Calculated properties

Calculations on palmierite-type strontium orthovanadate with r2SCAN shifted to the HSE06 gap yield a refractive index for 589 nm light polarised normal to the c axis of 1.98 and a refractive index at 589 nm for light polarized along c of 2.01. Calculations on MnCdRbCl$_{5}$ (C2/c, monoclinic) with r2SCAN+U+rVV10 shifted to the HSE06 gap yield a real part of the refractive index at 589 nm with the electric field 11° off the a axis of 1.72, a refractive index at 589 nm for light polarized along b of 1.74 and a refractive index at 10° from [001] at a wavelength of 589 nm of 1.75. Calculations on PbHF$_{5}$ (C2/c, monoclinic) with r2SCAN+rVV10 shifted to the HSE06 gap yield a refractive index at 589 nm for light polarized along b of 1.56, a refractive index at 10° from [001] at a wavelength of 589 nm of 1.62 and a real part of the refractive index at 589 nm with the electric field 45° off the a axis of 1.72. Calculations on CaBi2RuO6 (C2) with r2SCAN shifted to the HSE06 gap yield a refractive index at 589 nm for light polarized along b of 2.47, a real part of the refractive index at 589 nm with the electric field 8° off the a axis of 2.52 and a refractive index (589 nm, nearly ⊥ ab plane) of 2.80. With r2SCAN shifted to the HSE06 gap, we obtain for BaSrBr2F2 (P4mm) a refractive index for 589 nm light polarised normal to the c axis of 1.79 and a refractive index at 589 nm for light polarized along c of 1.77. Calculations on V$_{2}$Rb$_{3}$Cl$_{2}$F$_{5}$ (I4/mmm, tetragonal) with r2SCAN+U shifted to the HSE06 gap yield a refractive index for 589 nm light polarised normal to the c axis of 1.59 and a refractive index at 589 nm for light polarized along c of 1.63. With r2SCAN shifted to the HSE06 gap, we obtain for Na2BeCl4 (Pnma) a refractive index n along [100] at λ = 589 nm of 1.60, a refractive index at 589 nm for light polarized along b of 1.60 and a refractive index at 589 nm for light polarized along c of 1.61. With r2SCAN+rVV10 shifted to the HSE06 gap, we obtain for ordered Cs$_{1.5}$K$_{0.5}$Po (P$\bar{4}$m2, tetragonal) a refractive index for 589 nm light polarised normal to the c axis of 2.16 and a refractive index at 589 nm for light polarized along c of 2.17. With r2SCAN+U shifted to the HSE06 gap, we obtain for Co$_{2}$Li$_{11}$O$_{8}$ (Pmm2, orthorhombic) a refractive index n along [100] at λ = 589 nm of 1.85, a refractive index at 589 nm for light polarized along b of 1.85 and a refractive index at 589 nm for light polarized along c of 1.79. With r2SCAN shifted to the HSE06 gap, we obtain for Cu$_{2}$Li$_{7}$N$_{3}$ (R$\bar{3}$m, rhombohedral) a refractive index for 589 nm light polarised normal to the c axis of 2.58 and a refractive index at 589 nm for light polarized along c of 3.66. Calculations on C$_{10}$H$_{8}$Cl$_{4}$N$_{2}$Zn (P$\bar{1}$, triclinic) with r2SCAN+rVV10 shifted to the HSE06 gap yield a refractive index at 589 nm in a direction 26° from the b axis of 1.67, a refractive index at 34° from [001] at a wavelength of 589 nm of 1.78 and a real part of the refractive index at 589 nm with the electric field 19° off the a axis of 1.98. With r2SCAN+rVV10 shifted to the HSE06 gap, we obtain for C12H10Cl2N6S2Zn (C2/c) a refractive index at 589 nm for light polarized along b of 1.90, a real part of the refractive index at 589 nm with the electric field 26° off the a axis of 1.90 and a refractive index at 38° from [001] at a wavelength of 589 nm of 2.29. With r2SCAN+rVV10 shifted to the HSE06 gap, we obtain for TcPoF$_{6}$ (C2/m, monoclinic) a real part of the refractive index at 589 nm with the electric field 31° off the a axis of 1.85, a refractive index at 11° from [001] at a wavelength of 589 nm of 2.25 and a refractive index at 589 nm for light polarized along b of 2.41. Calculations on lutetium fluoride (P$\bar{3}$m1, trigonal) with r2SCAN shifted to the HSE06 gap yield a refractive index for 589 nm light polarised normal to the c axis of 1.51 and a refractive index at 589 nm for light polarized along c of 1.52. In experiments on LuF3 (Pnma), the refractive index is 1.525 (at 589 nm) and the refractive index is 1.525 (at 589 nm, only one index listed). With r2SCAN+rVV10 shifted to the HSE06 gap, we obtain for InCuRbCl$_{6}$ (C2, monoclinic) a refractive index at 41° from [001] at a wavelength of 589 nm of 1.66, a real part of the refractive index at 589 nm with the electric field 46° off the a axis of 1.75 and a refractive index at 589 nm for light polarized along b of 1.78. Calculations on CaTlTeBr (R3m, rhombohedral) with r2SCAN+rVV10 shifted to the HSE06 gap yield a refractive index for 589 nm light polarised normal to the c axis of 2.61 and a refractive index at 589 nm for light polarized along c of 2.63. Calculations on SnSr$_{2}$Te$_{3}$ (Immm, orthorhombic) with r2SCAN+rVV10 shifted to the HSE06 gap yield a refractive index n along [100] at λ = 589 nm of 3.34, a refractive index at 589 nm for light polarized along b of 2.23 and a refractive index at 589 nm for light polarized along c of 3.23. With r2SCAN+rVV10 shifted to the HSE06 gap, we obtain for C$_{18}$H$_{30}$F$_{2}$O$_{2}$P$_{2}$ (P$\bar{1}$, triclinic) a real part of the refractive index at 589 nm with the electric field 30° off the a axis of 1.65, a refractive index at 589 nm in a direction 50° from the b axis of 1.80 and a refractive index at 36° from [001] at a wavelength of 589 nm of 1.83. Calculations on CaGeP$_{2}$O$_{8}$ (C2/m, monoclinic) with r2SCAN shifted to the HSE06 gap yield a refractive index at 589 nm for light polarized along b of 1.67, a real part of the refractive index at 589 nm with the electric field 17° off the a axis of 1.67 and a refractive index at 14° from [001] at a wavelength of 589 nm of 1.71. Calculations on TiAg$_{3}$F$_{7}$ (R3m, rhombohedral) with r2SCAN shifted to the HSE06 gap yield a refractive index for 589 nm light polarised normal to the c axis of 1.87 and a refractive index at 589 nm for light polarized along c of 1.82. With r2SCAN+U shifted to the HSE06 gap, we obtain for Ti$_{3}$LaO$_{7}$ (P2$_{1}$/m, monoclinic) a refractive index at 13° from [001] at a wavelength of 589 nm of 1.48, a refractive index at 589 nm in a direction 4° from the b axis of 1.87 and a real part of the refractive index at 589 nm with the electric field 20° off the a axis of 2.26. Calculations on SnZnKCs (P2$_{1}$/m, monoclinic) with r2SCAN shifted to the HSE06 gap yield a real part of the refractive index at 589 nm with the electric field 18° off the a axis of 3.46, a refractive index at 589 nm for light polarized along b of 4.21 and a refractive index at 39° from [001] at a wavelength of 589 nm of 4.57. Calculations on Tl$_{2}$K$_{2}$RbCl$_{5}$ (Immm, orthorhombic) with r2SCAN+rVV10 shifted to the HSE06 gap yield a refractive index n along [100] at λ = 589 nm of 1.82, a refractive index at 589 nm for light polarized along b of 1.85 and a refractive index at 589 nm for light polarized along c of 1.82. Calculations on HgK$_{2}$Rb$_{2}$P$_{2}$ (R$\bar{3}$m, rhombohedral) with r2SCAN+rVV10 shifted to the HSE06 gap yield a refractive index for 589 nm light polarised normal to the c axis of 2.30 and a refractive index at 589 nm for light polarized along c of 3.50. Calculations on ordered PbZr$_{0.5}$Ti$_{0.5}$O$_{3}$ (Cm, monoclinic) with r2SCAN shifted to the HSE06 gap yield a real part of the refractive index at 589 nm with the electric field 12° off the a axis of 2.37, a refractive index at 12° from [001] at a wavelength of 589 nm of 2.45 and a refractive index at 589 nm for light polarized along b of 2.49. When PbZr0.5Ti0.5O3 (alloy, P4mm) is measured, the refractive index is 2.54 (film, ellipsometry at 633 nm). With r2SCAN+rVV10 shifted to the HSE06 gap, we obtain for Rb7H5S (Cmcm) a refractive index n along [100] at λ = 589 nm of 1.73, a refractive index at 589 nm for light polarized along b of 1.76 and a refractive index at 589 nm for light polarized along c of 1.74. Calculations on ZnSr$_{3}$Sb$_{2}$O$_{9}$ (P$\bar{3}$m1, trigonal) with r2SCAN shifted to the HSE06 gap yield a refractive index for 589 nm light polarised normal to the c axis of 1.97 and a refractive index at 589 nm for light polarized along c of 1.99. Calculations on UCs$_{6}$S$_{6}$ (R$\bar{3}$, rhombohedral) with r2SCAN+rVV10 shifted to the HSE06 gap yield a refractive index for 589 nm light polarised normal to the c axis of 2.29 and a refractive index at 589 nm for light polarized along c of 2.24. Calculations on Tm4N2S3 (C2/m) with r2SCAN shifted to the HSE06 gap yield a refractive index at 50° from [001] at a wavelength of 589 nm of 2.47, a real part of the refractive index at 589 nm with the electric field 12° off the a axis of 2.53 and a refractive index at 589 nm for light polarized along b of 2.54. Calculations on C$_{10}$H$_{16}$CaCuO$_{10}$ (P$\bar{1}$, triclinic) with r2SCAN+rVV10 shifted to the HSE06 gap yield a refractive index along a* (λ = 589 nm) of 1.50, a refractive index at 39° from [001] at a wavelength of 589 nm of 1.61 and a refractive index at 589 nm in a direction 50° from the b axis of 1.70. With r2SCAN+rVV10 shifted to the HSE06 gap, we obtain for NaGdTe2 (R-3m) a refractive index for 589 nm light polarised normal to the c axis of 3.18 and a refractive index at 589 nm for light polarized along c of 2.80. With r2SCAN+rVV10 shifted to the HSE06 gap, we obtain for C$_{8}$H$_{8}$ClN$_{3}$S (P$\bar{1}$, triclinic) a refractive index at 589 nm in a direction 42° from the b axis of 1.59, a refractive index at 589 nm in a direction 49° from the b axis of 1.94 and a real part of the refractive index at 589 nm with the electric field 43° off the a axis of 2.56.